{"formula": "rhombohedral LiBiPb2O6", "sg": "No. 146", "case": "-1% (0001) biaxial strain", "xc": "PBEsol", "hole effective mass mh* harmonically averaged over directions [m₀]": 1.960, "energy difference ΔE with respect to the unstrained lattice [meV/atom]": 1.749, "average in-plane stress (tensile positive) [GPa]": -1.731}
{"formula": "rutile SnO2", "sg": "P42/mnm", "case": "+0.75% shear strain between [100] and [001]", "xc": "GW (G0W0 from PBE)", "calculated lowest direct bandgap [eV]": 1.734, "measured": "SnO2 (P42/mnm): band gap 3.7 eV (n-type)"}
{"formula": "trigonal ordered Sn0.5Ge0.5", "sg": "No. 156", "case": "-2% (0001) biaxial strain", "xc": "GFN1-xTB (tight binding)", "energy difference ΔE with respect to the unstrained lattice [meV/atom]": 5.494, "average in-plane stress (tensile positive) [GPa]": -1.528}
{"formula": "FePt", "sg": "Imm2", "case": "+3.6% shear strain between [100] and [010]", "xc": "MACE-MPA-0 (machine-learned potential)", "energy difference ΔE with respect to the unstrained lattice [meV/atom]": 7.149, "stress in shear [GPa]": 4.507}
{"formula": "ferroelectric LiTaO3", "sg": "R3c", "case": "+1.6% uniaxial strain along [0001]", "xc": "PBEsol", "a-axis lattice constant [Å]": 5.116, "unit-cell edge length c [Å]": 13.99, "crystallographic density Dx [g/cm3]": 7.410, "nearest-neighbor distance averaged over all atoms [Å]": 1.939, "shortest center-to-vertex distance in the Li coordination polyhedron [Å]": 2.042, "longest center-to-vertex distance in the Li coordination polyhedron [Å]": 2.277, "measured": "unstrained LiTaO3 (R3c): a = 5.151, c = 13.775 Å (synchrotron powder X-ray diffraction); unstrained LiTaO3 (trigonal, R3c): density 7.45 g/cm³ (single crystal, 298 K)"}
{"formula": "ZrTiTa2Si2", "sg": "Amm2", "case": "at 3 GPa", "xc": "r²SCAN", "atomic volume [Å^3/atom]": 17}
{"formula": "tetragonal ordered W0.5Mo0.5O3", "sg": "No. 123", "xc": "RPBE", "remark": "doubtful: it includes the strain energy of another functional's geometry", "E_f [eV/atom]": -1.8}
{"formula": "In2GaAlS6", "sg": "P-6m2", "case": "at 1 GPa", "xc": "PBEsol", "average electron effective mass [m₀]": 0.10}